Sn2Sb2O5 (P-3m1) / rev-vdW-DF2 / calculated energy band gap 0.0 eV
B3InN3Sb (Pmm2), under an applied pressure of 8 GPa / PBE+D3(BJ) / calculated energy band gap 0.0 eV
rock salt SSr, +3% [001] uniaxial strain / HSE03 / calculated energy band gap 3.3 eV [expt.: unstrained SSr (Fm-3m): band gap = 4.1 eV (298 K)]
GeO4Zr (I-4m2) / mBJ / calculated energy band gap 4.2 eV
vacancy-ordered double perovskite Cs2SnCl6 (Fm-3m), +2% biaxial strain in the (001) plane / GLLB-SC / calculated energy band gap 5.0 eV [expt.: unstrained Cs2SnCl6 (vacancy-ordered double perovskite, Fm-3m): band gap = 3.9 eV]
O2PbRuSe (P4/mmm), under an applied pressure of 15 GPa / HSE06 / calculated energy band gap 0.0 eV
AlBNP (P-6m2) / LDA / calculated energy band gap 0.7 eV
PtS2 (P-3m1), -1.5% [11-20] uniaxial strain / LDA (VWN) / calculated energy band gap 0.0 eV [expt.: unstrained PtS2 (P-3m1): band gap = 0.95 eV]
S (P3221), biaxially strained by +0.75% in the (0001) plane / PBEsol+D3 / calculated energy band gap 1.6 eV [expt.: unstrained S (Fddd): band gap = 2.5 eV]
MoSe4W (P-6m2) / GLLB-SC / calculated energy band gap 1.4 eV [expt.: Mo0.5W0.5Se2 (monolayer, P63/mmc): optical gap = 1.65 eV (monolayer, 12 K, photoluminescence)]
FeGe2Ni (Pmc21), biaxially strained by -2.25% in the (001) plane / PBEsol / calculated energy band gap 0.0 eV
N4NbTaZr2 (Pmm2) / optB88-vdW / calculated energy band gap 0.0 eV
GdIr2KS6 (P4/mmm), under an applied pressure of 4 GPa / PBE (remark: doubtful: the run may have ended in a false, metastable or unconverged electronic or spin state) / calculated energy band gap 0.0 eV
Hf2GeNbO8 (Amm2) / revTPSS / calculated energy band gap 0.0 eV
2H-S2Sn, biaxially strained by -2.4% in the (0001) plane / HSE06@PBE / calculated energy band gap 2.1 eV [expt.: unstrained S2Sn (P-3m1): band gap = 2.14 eV (300 K, optical absorption)]
Ge2Li2O5 (Ccc2), cell parameters taken from Li2Si2O5 / r2SCAN / calculated energy band gap 4.2 eV